HgInAsSe in R3m, +2.25% shear strain between [1-100] and [11-20] by PBEsol => reflectance R at λ = 589 nm 39.32 %, optical constant n at 589 nm 3.401, extinction coefficient k at 589 nm 1.747, optical constant n at 193 nm 1.490, extinction coefficient k at 193 nm 2.078
BaZnO2 in P3_121, -0.8% biaxial strain in the (10-10) plane by r2SCAN => cell volume per atom 16.7 Å3/atom; vs expt.: unstrained BaZnO2 (P3121): volume 16.84 Å³/atom (diffraction)
Hf3Ti3GeSi2 in P-62m by PET-OMat-S (machine-learned potential) => lowest q = 0 optical phonon frequency ν_opt (minus sign if imaginary) 101.8 1/cm
TiRuFeGe in F-43m by MACE-MPA-0 (machine-learned potential) => lowest q = 0 optical phonon frequency ν_opt (minus sign if imaginary) 216.6 1/cm
NiPS3 in C2/m, +3% uniaxial strain along [100] by rev-vdW-DF2 => net spin moment 0.00 μB/atom
Hg3S2Te in P6_3mc, on the lattice of Cd3S2Te by HSE06 => calculated E_g 0.00 eV
Hf4Si2CP in P-3m1 by PBEsol => K_0 157 GPa
TiTa3B4 in Pmm2, -1.2% uniaxial strain along [001] by r2SCAN => distance from tantalum to the furthest atom in its first coordination sphere 2.554 Å, ⟨ε_⊥⟩ 0.227 %
LaAu4Al3 in P4/mmm by r2SCAN => density 10.43 g/cm³, average nearest-neighbor distance 2.683 Å, cell length a 4.459 Å, c lattice constant 8.066 Å, d_avg (Al site to first-shell neighbours) 2.614 Å
ZnI2 in R-3m by HISS => calculated E_g 3.04 eV; vs expt.: ZnI2 (I41/acd): band gap 4.75 eV
ZrTi2GeO8 in Cm, at 10 GPa by r2SCAN => distance from oxygen to the furthest atom in its first coordination sphere 2.428 Å, ΔV/V -4.657 %
CaIrO3-type Al2O3 in Cmcm by r2SCAN => hole effective mass m_h* harmonically averaged over directions 1.040 m_e
NbMo2S4 in C2/m by HSE06 => average DOS within approximately ±0.2 eV of the Fermi level 0.162 states/eV per atom
TiAlMo5 in Fmm2 by PBEsol+DMFT => maximum dynamically screened moment of a d shell in the paramagnetic state 0.144 Bohr magnetons, max. instantaneous d moment 1.759 Bohr magnetons, quasi-particle mass in units of the bare band mass 1.129
Ti2W5 in C2/m, -0.8% uniaxial strain along [010] by PET-OMat-S (machine-learned potential) => cell volume per atom 16.1 Å3/atom
PbHgTe2 in Amm2 by r²SCAN+rVV10 => density 8.584 g/cm³, average nearest-neighbor distance 3.037 Å, cell length a 4.437 Å, b 4.312 Å, c lattice constant 13.41 Å, mean distance between the mercury site and the 5 closest atoms 3.110 Å
Ag5Au3 in P2/m by PBEsol => Debye temperature derived from elastic moduli 207.5 K
Ga4Al3P6As in R3m by r2SCAN => cell volume per atom 20.7 Å3/atom
Ni6ZnIn in P-6m2 by AM05 => average DOS within approximately ±0.2 eV of the Fermi level 1.178 states/eV per atom, spin polarization near the Fermi level -51.79 %, largest on-site spin moment 0.302 Bohr magnetons
ZrTaReMoS8 in Pmm2 by HSE06+D3(BJ) => average DOS within approximately ±0.4 eV of the Fermi level 0.234 states/eV per atom
TaTiCo10 in Pmmm by r²SCAN-L (remark: doubtful: it includes the strain energy of another functional's geometry) => formation energy -0.10 eV/atom
CoCuBi in F-43m by optPBE-vdW (remark: doubtful: the cell is unstable against strain in DFT) => C11 56.00 GPa, C12 72.59 GPa, C44 -3.60 GPa
HgGeTeO6 in P312 by HSE06 => calculated E_g 2.33 eV
C4H6O2 in P21/c by r²SCAN+D3(BJ)-ATM => calculated E_g 3.81 eV
InGa5P2Sb4 in P3m1, on the lattice of InGa5P2As4 by PBEsol => average DOS within approximately ±0.4 eV of the Fermi level 0.111 states/eV per atom
Ag4AlGa in Pmc2_1 by HSEsol => average DOS within approximately ±0.4 eV of the Fermi level 0.196 states/eV per atom
SnGeSi4N8 in I-4 by BEEF-vdW => K_0 213 GPa
BaHg2BiSb in P2_1/m by PET-OMat-S (machine-learned potential) (remark: without LO-TO splitting) => highest optical phonon frequency at Γ 123 1/cm
RhPdIn2 in P4/mmm, started as P4/mmm (form 1) by r²SCAN-L => cell volume per atom 17.3 Å3/atom
μ-Nb7Ni6, -2% uniaxial strain along [1-100] by r2SCAN => cell volume per atom 14.2 Å3/atom
Ta7Cu6 in R-3m by EAM (force field) => C44 13.25 GPa, ν_VRH 0.395, longitudinal sound speed in the polycrystalline material 3.501 km/s, transverse acoustic velocity v_T in polycrystalline form 1.457 km/s, Debye temperature derived from elastic moduli 199.3 K
C10H2F4O2S in P-1, at 4 GPa by HSE06+D3(BJ) => lowest q = 0 optical phonon frequency ν_opt (minus sign if imaginary) 69.33 1/cm